Ti4InC2Sb in P-6m2 by PET-MAD-S 1.6 (machine-learned potential) => bulk modulus 127 GPa
NbRuCoAl in P4mm by PET-OMat-S (machine-learned potential) => mean atomic volume 14 Å³ per atom
Cd3SeTe2 in C2 by PBE (remark: doubtful: the average over energy may be far from the value at the Fermi level itself, and can even change the other way) => density of electronic states g(E) within roughly 0.4 eV on either side of the Fermi level 0.012 states/eV per atom
MnBiInTe4 in R3m by PBE+D3(BJ) => density of electronic states g(E) within roughly 0.2 eV on either side of the Fermi level 0.406 states/eV per atom, DOS spin polarization near E_F 10.87 %, highest spin magnetic moment among all atomic sites 4.037 μ_B
Ga3Al2P5 in Cm, Va_Ga[0] center (site 1 of 3), periodic cell with 30 atoms by PBE => avg. 1NN radial relaxation around the defect (+ outward, − inward) -0.154 Å, max. displacement of host atoms 0.166 Å
AlB2-type ZrB2, Va_Zr[0] center, Zr-rich environment, 24 atoms per supercell by PBE => E_form 5.8 eV
Ge3Si5 in Amm2, neutral Ge vacancy (site 1 of 2), under +4.5% of biaxial strain in the (001) plane, 32-atom cell by MS2 (remark: doubtful) => total spin magnetic moment of the cell 0.444 μ_B, highest spin magnetic moment among all atomic sites 0.079 μ_B
Sn4S7Se in R3m by PBEsol => lattice parameter along the a axis 7.394 Å, cell parameter along the c axis 17.90 Å
Sn2GeSi in R3m by PBE+D3 => mean atomic volume 29 Å³ per atom
(1 0 0)-oriented tetragonal ZrO2 surface, slab thickness = 5.4 Å by LDA (remark: doubtful: it includes the strain energy of another functional's geometry) => surface energy γ 2.0 J/m²; vs experimental value: ZrO2 (tetragonal, P42/nmc): mean surface energy 0.9 J/m² (nanostructure, surface enthalpy, nanocrystalline samples, area from XRD crystallite size, oxide melt solution calorimetry)
GeSi2N4 in Pm, C_N center (site 3 of 8), x_C = 6.25% by LDA => total spin magnetic moment of the cell 1 μ_B, highest spin magnetic moment among all atomic sites 0.366 μ_B
Ag2CuAl2, (001) surface slab, ~9 Å thick ({110} of the parent tetragonal lattice) by PBEsol => density of electronic states g(E) within roughly 0.2 eV on either side of the Fermi level 0.313 states/eV per atom
Cs3KLi2La2Cl12 in P-4m2 by optB88-vdW (remark: doubtful) => harmonic mean of the directional hole effective masses 2.030 m_e
orthorhombic beta-LiAlO2, Cd_Li center, substituted fraction x = 1/8 by PBEsol => lattice parameter along the a axis 5.327 Å, b 6.402 Å, cell parameter along the c axis 5.001 Å, ⟨d_NN⟩ (dopant site, 4-fold coordination) 2.294 Å, relative change in volume per atom 5.307 %
InGaSb2 in C2 by PBEsol => heat of formation -0.1 eV/atom
(0 0 1)-oriented BiSeCl surface in Pnma, slab thickness = 7.5 Å by AM05 => CBM depth below vacuum 4.0 eV
(1 0 1)-oriented Bi2O2Se surface in I4/mmm, slab thickness = 7.5 Å by HSE06@PBE => calculated direct gap E_g,dir 2.619 eV
cubic SrTiO3 in Pm-3m by PBE => mean atomic volume 12 Å³ per atom; vs experimental value: volume 11.91 Å³/atom (diffraction)
MgCd3O4 in P-43m, Y_Cd center, x_Y = 16.7% by PBEsol => lattice parameter along the a axis 4.966 Å, ⟨d_NN⟩ (dopant site, 4-fold coordination) 2.149 Å, relative change in volume per atom 1.769 %
GeSi3 in P3m1 by r2SCAN => calculated largest gap near E_F 0.486 eV, calculated highest occupied to lowest unoccupied eigenvalue gap 0.486 eV
(10-10)-oriented ZrN surface in P6_3/mmc, slab thickness = 5.5 Å by PBEsol => surface energy γ 2.3 J/m²
(0 1 0)-oriented orthorhombic MgSiN2 surface in Pna2_1, slab thickness = 6.5 Å by LDA => CBM depth below vacuum 3.2 eV
CoZnSiO4 in Imma, Va_Co[0] center, periodic cell with 28 atoms by PBEsol => avg. 1NN radial relaxation around the defect (+ outward, − inward) 0.080 Å, max. displacement of host atoms 0.096 Å
MgZnSn2O6 in R3, Bi_Sn center (site 2 of 2), substituted fraction x = 1/8 by r2SCAN => substitution energy E_sub 3.2 eV
Sc2Ni2Sn in P4/mbm, neutral Sn vacancy, 30-atom cell by r2SCAN => density of electronic states g(E) within roughly 0.4 eV on either side of the Fermi level 0.628 states/eV per atom
PdTeSe in P3m1, P_Se center, x_P = 25% by PBEsol => lattice parameter along the a axis 3.891 Å, cell parameter along the c axis 4.790 Å, ⟨d_NN⟩ (dopant site, 3-fold coordination) 2.465 Å, relative change in volume per atom -2.601 %
L12 PtAu3 by r2SCAN => mean atomic volume 17 Å³ per atom
InGa2AlSe6 in R3, Va_Ga[0] center (site 2 of 2), periodic cell with 30 atoms by PBEsol (remark: doubtful) => density of electronic states g(E) within roughly 0.4 eV on either side of the Fermi level 0.411 states/eV per atom
(0 0 1)-oriented Ti2SnGeO8 surface in Immm, slab thickness = 9.8 Å by PBE => CBM depth below vacuum 5.9 eV
Ga3Sc2AlP3N3 in Cm by HSEsol => calculated band gap 2.2 eV
WMo3Se8 in P-6m2, Se_i[0] center, periodic cell with 36 atoms by PBE+D3(BJ) => max. displacement of host atoms 1.597 Å
L12 Fe3Pt in Pm-3m, (111) surface, 6.4 Å film by PBEsol => density of electronic states g(E) within roughly 0.2 eV on either side of the Fermi level 1.303 states/eV per atom, DOS spin polarization near E_F -66.83 %, highest spin magnetic moment among all atomic sites 2.783 μ_B